Calculated properties

Q: What does r2SCAN give for the (010) facet of monoclinic Mg2SnGeN4 (Pc, #7)?
A: The IP is 5.2 eV.

Task: estimate the diffusion Monte Carlo on cohesion (with LDA's fixed nodes, against r²SCAN) result for monoclinic Li6NBr3 (P2_1/c, #14).
Answer: diffusion Monte Carlo correction to the cohesive energy 0.07 eV atom⁻¹

Task: estimate the GW (G0W0 from HSE06) result for tetradymite-type Sb2Te2Se (R-3m) (start: HSE06).
Answer: calculated E_gap 0.4 eV
When it is measured, the band gap is 0.34 eV (296 K, optical transmission).

Task: estimate the r2SCAN result for monoclinic CaMg9Al3 (C2/m, #12).
Answer: net magnetization 0.0 μ_B/atom

Q: What does r2SCAN give for monoclinic Fe5Ni7 (C2/m, #12)?
A: The net magnetization is 1.6 μ_B/atom.

Q: What does HSE06 give for Sr3P6O6N8 (P-3)?
A: The calculated E_gap is 6.0 eV.

Q: What does r²SCAN+rVV10 give for realgar (arsenic(II) sulfide) (P2_1/c, #14)?
A: The crystallographic density Dx is 3.57 g/cm³, the decomposition energy (negative if stable) is -11 meV per atom and the cohesive energy Ec is 3.22 eV atom⁻¹.
When As4S4 (P21/c) is measured, the density is 3.6 g/cm³ (realgar, given as specific gravity).

Task: estimate the r2SCAN result for the (010) surface of Mg2PN3 (Cmc21).
Answer: surface energy 1.6 J m-2

Task: estimate the r2SCAN result for cubic Mn12Fe17 (I-43m, #217) (transition: Curie).
Answer: energy of the disordered local moment (DLM) state above the ordered state 134 meV per spin, fraction of the local moment magnitude retained in the spin-disordered state 96 % and P(spin-disordered) − P(spin-ordered) -1.2 GPa

Task: estimate the r²SCAN+rVV10 result for orthorhombic PtGeS (Pca2_1, #29).
Answer: ΔEf -0.7 eV atom⁻¹

Q: What does r²SCAN+U give for GdCuO2 (R-3m)?
A: The net magnetization is 0.0 μ_B/atom.

Q: What does r2SCAN give for tetragonal LaCoNiAs2 (P4/nmm, #129)?
A: The crystallographic density Dx is 8.05 g/cm³, the decomposition energy (negative if stable) is 39 meV per atom, the cohesive energy Ec is 4.64 eV atom⁻¹ and the density of states at the Fermi energy is 0.50 per eV per atom.

Task: estimate the spin-polarised G0W0 from HSE06 (with r²SCAN+U's spin-orbit coupling added) result for triclinic AgVP2S6 (P1, #1).
Answer: exchange splitting of the conduction band minimum from G0W0 on top of HSE06 including spin-orbit coupling 0.96 eV, HSE06+G0W0 band gap with spin-orbit coupling 2.05 eV and HSE06+G0W0+SOC energy of the lowest empty d level relative to the conduction band minimum 0.00 eV

Task: estimate the r2SCAN result for orthorhombic Al4SnO7 (Pmn2_1, #31).
Answer: ΔEf -2.9 eV atom⁻¹

Task: estimate the r²SCAN+U result for Ni3(PO4)(P2O7) (P21/c).
Answer: modulus of rigidity (G) 44 GPa and Young's modulus (Y) 107 GPa

Q: What does r²SCAN+rVV10 give for BiAs (R3m)?
A: The net magnetization is 0.0 μ_B/atom.

Task: estimate the HSE06 result for Mn3TeO6 (R-3).
Answer: calculated smallest direct gap 2.69 eV, crystallographic density Dx 5.33 g/cm³ and decomposition energy (negative if stable) 15 meV per atom
As measured, it has a density of 5.31 g/cm³ (Mg3TeO6 type, X-ray density).

Q: What does LDA give for hexagonal Zr5Al3N (P6_3/mcm, #193)?
A: The K0 is 127 GPa.

Q: What does r²SCAN+rVV10 give for tetragonal ScSbS4 (I-4, #82)?
A: The ΔEf is -0.8 eV atom⁻¹.

Task: estimate the r²SCAN+rVV10 result for the (11-20) surface of ZnAlSbTe (P3m1).
Answer: IP 5.0 eV

Q: What does r²SCAN+rVV10 give for rhombohedral Bi2MgTe4 (R-3m, #166)?
A: The modulus of rigidity (G) is 19 GPa and the Young's modulus (Y) is 47 GPa.

Task: estimate the HSE06 result for CsLiCl2 (P4/nmm).
Answer: calculated smallest direct gap 6.86 eV

Q: What does r²SCAN+rVV10 give for orthorhombic CdGa4Sb4Se (Pmn2_1, #31)?
A: The ΔEf is -0.3 eV atom⁻¹.

Task: estimate the r2SCAN result for monoclinic Sr3Cd2Sb4 (C2/m, #12).
Answer: net magnetization 0.0 μ_B/atom